DFT results

A15 Ta3Ge was studied in DFT-LDA, where its mean density of states in a window of roughly ±0.2 eV centred on EF equals 1.147 states/eV per atom.

beta-Sn3N4 in P63/m (-3% biaxial strain parallel to (0001), zero out-of-plane strain) was studied in revPBE+D3(BJ), where its calculated direct band gap equals 0.202 eV. When unstrained Sn3N4 (γ, spinel, Fd-3m) is measured, the band gap is 1.55 eV.

Within PBE+D3(BJ), zincblende ZnSe in F-43m is found to have a volume of 23.3 A^3/atom. When it is measured, the volume is 22.55 Å³/atom (diffraction).

Within GGA-PBE, cristobalite-type GeO2 in P41212 (under biaxial strain of +1% in the (001) plane) is found to have a lattice strain perpendicular to the (001) planes of -0.522 %.

Pt10GaAlP2 in Pmmm (-1.5% uniaxial deformation along [100]) was studied in GGA-PBEsol, where its lattice parameter along the a axis equals 3.839 angstrom, its unit-cell edge length b equals 6.843 angstrom, its cell parameter along the c axis equals 7.875 angstrom, its D_calc equals 16.93 g/cc, its average nearest-neighbor distance ⟨dNN⟩ equals 2.507 angstrom and its minimum first-shell distance around P equals 2.399 angstrom.

MgAl3B8 in Pmmm (under biaxial strain of +3.6% in the (001) plane) was studied in GGA-PBEsol, where its lattice parameter along the a axis equals 3.383 angstrom, its unit-cell edge length b equals 5.428 angstrom, its cell parameter along the c axis equals 5.998 angstrom, its D_calc equals 2.890 g/cc, its average nearest-neighbor distance ⟨dNN⟩ equals 1.972 angstrom and its minimum first-shell distance around B equals 1.735 angstrom.

ordered Sn0.125Si0.375Ge0.5 in R3m (under biaxial strain of -1.2% in the (10-10) plane) was studied in GFN1-xTB (tight binding), where its volume equals 23.9 A^3/atom.

Within GGA-PBE, InGa2Al2P5 in Cm is found to have a volume of 21.9 A^3/atom.

InGa2N2As in Cm was studied in r²SCAN, where its D_calc equals 6.184 g/cc, its average nearest-neighbor distance ⟨dNN⟩ equals 2.073 angstrom, its lattice parameter along the a axis equals 11.61 angstrom, its unit-cell edge length b equals 3.566 angstrom, its cell parameter along the c axis equals 5.086 angstrom and its angle β between the conventional lattice vectors a and c equals 114.4 degrees.

MgZnHf2O6 in R3 was studied in r²SCAN, where its bulk elastic modulus equals 166 GPa.

Within GGA-PBEsol, ordered Ta3Ga0.5Al0.5 in Pm-3 (in the unit cell of Mo6GaAl) is found to have a calculated energy gap of 0.00 eV.

Sn2HgSe3 in P-3m1 was studied in PET-OMat-S (machine-learned potential), where its frequency of the lowest Γ-point optical mode (negative values denote imaginary frequencies) equals -38.01 cm-1.

ordered Mg0.5Cd0.5S in R-3m (-2.4% uniaxial deformation along [11-20]) was studied in PBE+D4, where its volume equals 18.5 A^3/atom.

InGa2AlSb4 in Pmm2 (under biaxial strain of -1.6% in the (001) plane) was studied in DFT-LDA, where its volume equals 29.2 A^3/atom.

Within PET-OMAD-S (machine-learned potential), MgCdZn2S4 in P3m1 (-3% uniaxial strain along [0001]) is found to have a volume of 21.1 A^3/atom.

Within PBE+U, LiLa4VO8 in Cmmm is found to have a calculated E_CBM − E_VBM over the mesh k-points only (may exceed the true Eg, taken as 0 if below 0.1 eV) of 1.12 eV.

ordered Pt2Ge0.5Si0.5 in P-6m2 was studied in MACE-MPA-0 (machine-learned potential), where its c11 equals 189.9 GPa, its c12 equals 316.6 GPa, its c13 equals 169.8 GPa, its c33 equals 149.0 GPa and its c44 equals 29.23 GPa.

Hg4S2SeTe in P3m1 (P3m1 site ordering, fraction of unlike pairs = 20%) was studied in GGA-PBEsol, where its volume equals 28.6 A^3/atom.

Within HSE06@PBE, HfSSe in P3m1 (-3% uniaxial deformation along [0001]) is found to have a calculated direct band gap of 2.428 eV.

α-NaAlO2 was studied in PBE+D3 (remark: doubtful), where its hole conductivity effective mass (directional harmonic mean) equals 1.048 m0.

Within PBE+D3(BJ), Sn4GeS5Se5 in P3m1 (-2% uniaxial deformation along [11-20]) is found to have a calculated energy gap of 0.00 eV.

MgZn2O3 in P63mc was studied in GGA-PBE, where its volume equals 12.3 A^3/atom.

Within r²SCAN, Cd3Se2Te in Cmc21 (under biaxial strain of +1% in the (010) plane) is found to have a calculated energy gap of 0.79 eV.

ε-Ti2N in P42/mnm (+0.5% biaxial strain in the (001) plane) was studied in GGA-PBE, where its lattice parameter along the a axis equals 4.979 angstrom, its cell parameter along the c axis equals 3.028 angstrom, its D_calc equals 4.855 g/cc, its average nearest-neighbor distance ⟨dNN⟩ equals 2.081 angstrom, its minimum first-shell distance around Ti equals 2.081 angstrom and its first-shell Ti bond distance (max.) equals 2.092 angstrom. In the lab, unstrained Ti2N (P42/mnm) shows a = 4.945, c = 3.034 Å (database) and a density of 4.913 g/cm³ (X-ray density).

Within r²SCAN, FePtNi2 in Pmmm (under biaxial strain of +0.8% in the (001) plane) is found to have a mean density of states in a window of roughly ±0.2 eV centred on EF of 0.798 states/eV per atom, an average electron speed at the Fermi level of 3.328 10⁵ m/s, a degree of spin polarisation around EF of -60.87 % and a largest atomic spin magnetic moment of 3.153 μ_B.

rocksalt TiN (-0.75% uniaxial deformation along [111]) was studied in GFN1-xTB (tight binding) (remark: without LO-TO splitting), where its maximum zone-center phonon frequency (no LO-TO splitting) equals 286 cm-1.

B2 CuZr (under biaxial strain of -2% in the (111) plane) was studied in GGA-PBEsol (remark: doubtful: the average over energy may be far from the value at the Fermi level itself, and can even change the other way), where its mean density of states in a window of roughly ±0.2 eV centred on EF equals 1.343 states/eV per atom.

BiCrO3 in R32 (-3% uniaxial strain along [0001], other dimensions held) was studied in PBE0, where its net spin moment equals 0.60 Bohr magnetons per atom. When unstrained BiCrO3 (C2/c) is measured, the saturation moment per atom is 0.01 μB (in a saturating field, approximate weak net moment of antiferromagnet, below 120 K).

Within PET-OMat-S (machine-learned potential), K4CuAlF8 in C2/m (under biaxial strain of -1% in the (001) plane) is found to have an elastic strain energy of 0.824 meV atom⁻¹ and an average in-plane normal stress (+ tensile, − compressive) of -0.806 GPa.

Mg3Zn4O7 in R3m was studied in GGA-PBE, where its formation enthalpy equals -1.95 eV per atom.

LiAgAuSn in F-43m was studied in r2SCAN+D3(BJ) (remark: doubtful), where its average electron speed at the Fermi level equals 12.08 10⁵ m/s.

PtNiGeSi in P21/m (+1% uniaxial deformation along [100]) was studied in GGA-PBEsol, where its mean density of states in a window of roughly ±0.2 eV centred on EF equals 0.367 states/eV per atom.